Calculated properties

TiV2O6 (space group P42/mnm) / DFT (r2SCAN) / net magnetic moment 0.2 μB per atom
MnF3 (space group P6/m) / hybrid DFT (HSE06) / calculated band gap 2.4 eV
Sr2MnSbO6 (space group I4/m) / DFT (r2SCAN) / net magnetic moment 0.4 μB per atom
Sr2LuO2(BO3) (space group Pm) / hybrid DFT (HSE06) / calculated band gap 5.1 eV
TlMn3AlO8 (space group R-3m) / r2SCAN+rVV10 / formation energy -2.1 eV per atom
Li2Sr4Mg6N7 (space group P3m1) / r2SCAN+rVV10 / density 3.51 g/cm³ / cohesive energy 3.73 eV/atom / states at Fermi level 0.095 per eV per atom
CuCdBS3 (space group P1) / HSEsol / calculated least direct gap 2.64 eV / density 4.66 g/cm³
CsBF4 (space group I41/amd) / DFT-PBE / volume 18 Å³ per atom [experiment: CsBF4 (Pnma): volume 18.14 Å³/atom (diffraction)]